GdCoSi$_3$ (space group I4mm, no. 107)
functional: r2SCAN
volume per atom: 16 Å³/atom

Li$_4$Mn$_3$O$_8$ (space group R$\bar{3}$m, no. 166)
functional: r2SCAN+U
remark: the magnetic order is undecided
total magnetic moment per atom: 0.6 μB per atom

MgPb5 (space group P-6m2)
functional: r2SCAN
density ρ: 9.83 g/cm3
formation energy with respect to competing phases: 89 meV atom⁻¹
cohesive energy per atom: 2.59 eV atom⁻¹
electronic density of states at the Fermi level N(E$_F$): 0.48 per eV per atom

LiYPb (space group F-43m)
functional: HSE06
calculated bandgap: 0.0 eV

MnGe$_2$F$_6$ (space group C2/c, no. 15)
functional: r2SCAN+U
E$_{form}$: -2.5 eV atom⁻¹

CsAgSb (space group Cmcm, no. 63)
functional: r2SCAN
density ρ: 4.82 g/cm3
formation energy with respect to competing phases: 73 meV atom⁻¹
cohesive energy per atom: 2.37 eV atom⁻¹

LiNbO3-type FeScO$_3$ (space group R3c, no. 161)
functional: r2SCAN+rVV10
E$_{form}$: -2.8 eV atom⁻¹

FeB (space group Cmcm)
functional: LDA
E$_{form}$: -0.4 eV atom⁻¹
measured: FeB (Pnma): formation enthalpy = -71.1 kJ/mol (298 K)

CaHg(SeO$_3$)$_2$ (space group P2$_1$/c, no. 14)
functional: r2SCAN
calculated bandgap: 3.6 eV

HeMnF$_3$ (space group I4/mcm, no. 140)
functional: r2SCAN+U
total magnetic moment per atom: 0.8 μB per atom

Lu$_5$Cr$_3$O$_{12}$ (space group P2$_1$/c, no. 14)
functional: r2SCAN+U
maximum magnetic moment on an individual atom: 2.39 Bohr magnetons
μ$_{0M}$: 0.00 T
energy of the lowest non-ferromagnetic order relative to the ferromagnetic state: -15 meV per magnetic atom

SrCuN (space group Pnma, no. 62)
functional: r2SCAN
E$_{form}$: -0.6 eV atom⁻¹

LiCu$_2$O$_2$ (space group Pnma, no. 62)
functional: r2SCAN
maximum magnetic moment on an individual atom: 0.62 Bohr magnetons
μ$_{0M}$: 0.00 T
measured: ordered moment = 0.85 μB (orthorhombic, for Cu, NMR and neutron diffraction)

Pa$_2$Mo$_2$O$_{11}$ (space group P$\bar{1}$, no. 2)
functional: r2SCAN
total magnetic moment per atom: 0.0 μB per atom

cubic perovskite CaTiO$_3$
functional: r2SCANh
total magnetic moment per atom: 0.0 μB per atom

NbSiSe (space group P4/nmm)
functional: r2SCAN+rVV10
E$_{form}$: -0.8 eV atom⁻¹

Cu$_3$BO$_3$ (space group R$\bar{3}$c, no. 167)
functional: r2SCAN
E$_{form}$: -1.2 eV atom⁻¹

Na3Mg2Cd4P5 (space group P3m1)
functional: r2SCAN
volume per atom: 22 Å³/atom

NaMn$_2$HO$_2$ (space group Imm2, no. 44)
functional: r2SCAN
E$_{form}$: -1.4 eV atom⁻¹

U$_3$HfSb$_5$ (space group P6$_3$/mcm, no. 193)
functional: r2SCAN+rVV10
calculated bandgap: 0.0 eV

GdNb$_5$Os$_4$ (space group P4/m, no. 83)
functional: r2SCAN
density ρ: 13.43 g/cm3
formation energy with respect to competing phases: 86 meV atom⁻¹
cohesive energy per atom: 7.07 eV atom⁻¹
electronic density of states at the Fermi level N(E$_F$): 0.38 per eV per atom

Ba$_2$Fe$_3$O$_6$Te (space group P4$_2$/mmc, no. 131)
functional: r2SCAN
remark: the magnetic order is undecided
total magnetic moment per atom: 0.0 μB per atom

MnBrF (space group Pmn2$_1$, no. 31)
functional: r2SCAN+U+rVV10
total magnetic moment per atom: 0.0 μB per atom

NaAgO$_2$ (space group Cmcm, no. 63)
functional: r2SCAN
total magnetic moment per atom: 0.0 μB per atom

Li3Sb5O13 (space group R3)
functional: r2SCAN
density ρ: 5.12 g/cm3
formation energy with respect to competing phases: 51 meV atom⁻¹
cohesive energy per atom: 4.29 eV atom⁻¹

La$_2$SnTe$_4$ (space group I$\bar{4}$2d, no. 122)
functional: r2SCAN+rVV10
total magnetic moment per atom: 0.0 μB per atom

Na$_2$CuSiO$_4$ (space group P4$_2$/m, no. 84)
functional: r2SCAN
volume per atom: 12 Å³/atom

Bi$_3$Ga$_2$Te$_3$Br$_9$ (space group C2/m, no. 12), no spin
functional: r2SCAN+D4
E$_{form}$: -0.7 eV atom⁻¹

Ca$_3$N$_2$ (space group F$\bar{4}$3m, no. 216)
functional: r2SCAN
density ρ: 2.60 g/cm3
formation energy with respect to competing phases: 164 meV atom⁻¹
cohesive energy per atom: 3.95 eV atom⁻¹
measured: Ca3N2 (γ): density = 2.63 g/cm³ (X-ray)

Ba$_2$TiO$_4$ (space group Ama2, no. 40)
functional: HSE06
calculated smallest valence-to-conduction band separation at the same k-point: 5.18 eV

KNaSiO$_3$ (space group P31m, no. 157)
functional: r2SCAN
volume per atom: 15 Å³/atom

Sc$_2$Pt$_3$Zn (space group P4/nmm, no. 129)
functional: r2SCAN
total magnetic moment per atom: 0.0 μB per atom